Simulation summary

In experiments on Co2ZrAl (Fm-3m), the saturation moment per atom is 0.152 μB (L2_1). Within r²SCAN, L21 Co₂ZrAl is found to have a maximum atomic magnetic moment μ_max of 1.26 μB, a net magnetization of 0.00 T, a magnitude of the spin polarisation P at the Fermi energy of 0.00 % and an energy of the lowest non-ferromagnetic order relative to the ferromagnetic state of -52 meV per magnetic atom. Zr9Te8 (space group Imm2) was studied in r²SCAN, where its maximum atomic magnetic moment μ_max equals 0.55 μB, its net magnetization equals 0.00 T, its magnitude of the spin polarisation P at the Fermi energy equals 0.00 % and its energy of the lowest non-ferromagnetic order relative to the ferromagnetic state equals -40 meV per magnetic atom. Within r²SCAN, W₄Mn₃Fe₅ (space group P6̄m2, no. 187) is found to have a maximum atomic magnetic moment μ_max of 2.56 μB, a net magnetization of 0.66 T, a magnitude of the spin polarisation P at the Fermi energy of 6 % and an energy of the lowest non-ferromagnetic order relative to the ferromagnetic state of -68 meV per magnetic atom. Ti₃Si (space group P4₂/n, no. 86) was studied in r²SCAN, where its maximum atomic magnetic moment μ_max equals 0.60 μB, its net magnetization equals 0.00 T, its magnitude of the spin polarisation P at the Fermi energy equals 0.00 % and its energy of the lowest non-ferromagnetic order relative to the ferromagnetic state equals -19 meV per magnetic atom. LiFeSi₂O₆ (space group P4₃, no. 78) was studied in r2SCAN+U, where its maximum atomic magnetic moment μ_max equals 3.82 μB, its net magnetization equals 0.00 T and its energy of the lowest non-ferromagnetic order relative to the ferromagnetic state equals -5 meV per magnetic atom. Within r²SCAN, V₂SiO₄ (space group Cmmm, no. 65) is found to have a maximum atomic magnetic moment μ_max of 2.08 μB, a net magnetization of 0.00 T and an energy of the lowest non-ferromagnetic order relative to the ferromagnetic state of -371 meV per magnetic atom. Within r²SCAN, Lu3Zr4O12 (space group R3) (remark: the magnetic order is undecided) is found to have a maximum atomic magnetic moment μ_max of 0.11 μB, a net magnetization of 0.05 T and a magnitude of the spin polarisation P at the Fermi energy of 90 %. Within r²SCAN, Co₂BeSi (space group Fm3̄m, no. 225) is found to have a maximum atomic magnetic moment μ_max of 0.39 μB, a net magnetization of 0.00 T, a magnitude of the spin polarisation P at the Fermi energy of 0.00 % and an energy of the lowest non-ferromagnetic order relative to the ferromagnetic state of -11 meV per magnetic atom. Gd3MgO (space group Pm-3m) was studied in r²SCAN, where its maximum atomic magnetic moment μ_max equals 7.08 μB, its net magnetization equals 0.00 T, its magnitude of the spin polarisation P at the Fermi energy equals 0.00 % and its energy of the lowest non-ferromagnetic order relative to the ferromagnetic state equals -16 meV per magnetic atom. Within r2SCAN+rVV10, ThCuSn (space group P6₃/mmc, no. 194) (remark: the magnetic order is undecided) is found to have a maximum atomic magnetic moment μ_max of 0.14 μB, a net magnetization of 0.07 T, a magnitude of the spin polarisation P at the Fermi energy of 50 % and an energy of the lowest non-ferromagnetic order relative to the ferromagnetic state of 2 meV per magnetic atom. Within r²SCAN, Co₃Ni₅ (space group P2/m, no. 10) is found to have a maximum atomic magnetic moment μ_max of 2.02 μB, a net magnetization of 1.26 T, a magnitude of the spin polarisation P at the Fermi energy of 69 % and an energy of the lowest non-ferromagnetic order relative to the ferromagnetic state of 79 meV per magnetic atom. Mn₃Ni₄Al (space group Im3̄m, no. 229) was studied in r²SCAN, where its maximum atomic magnetic moment μ_max equals 3.76 μB, its net magnetization equals 1.76 T, its magnitude of the spin polarisation P at the Fermi energy equals 47 % and its energy of the lowest non-ferromagnetic order relative to the ferromagnetic state equals 64 meV per magnetic atom. As measured, MnFeB2 (alloy, Pnma) has a saturation moment per atom of 0.6816 μB (magnetometry). Within r²SCAN, MnFeB₂ (space group I4₁md, no. 109) (remark: the magnetic order is undecided) is found to have a maximum atomic magnetic moment μ_max of 2.35 μB, a net magnetization of 1.47 T, a magnitude of the spin polarisation P at the Fermi energy of 15 % and an energy of the lowest non-ferromagnetic order relative to the ferromagnetic state of 4 meV per magnetic atom. Within r²SCAN, Mg₂Ir₂Be (space group P4/mbm, no. 127) (remark: the magnetic order is undecided) is found to have a maximum atomic magnetic moment μ_max of 0.26 μB, a net magnetization of 0.00 T, a magnitude of the spin polarisation P at the Fermi energy of 0.00 % and an energy of the lowest non-ferromagnetic order relative to the ferromagnetic state of -2 meV per magnetic atom. In the lab, Mn3N2 (I4/mmm) shows an ordered moment of 3.4 μB (for Mn, 11 K, neutron powder diffraction). Within r2SCAN+rVV10, eta-Mn₃N₂ (space group I4/mmm, no. 139) is found to have a maximum atomic magnetic moment μ_max of 3.36 μB, a net magnetization of 0.00 T, a magnitude of the spin polarisation P at the Fermi energy of 0.00 % and an energy of the lowest non-ferromagnetic order relative to the ferromagnetic state of -258 meV per magnetic atom. perovskite-type YRh₃B (space group Pm3̄m, no. 221) was studied in r²SCAN (remark: the magnetic order is undecided), where its maximum atomic magnetic moment μ_max equals 0.19 μB, its net magnetization equals 0.09 T, its magnitude of the spin polarisation P at the Fermi energy equals 3 % and its energy of the lowest non-ferromagnetic order relative to the ferromagnetic state equals 2 meV per magnetic atom.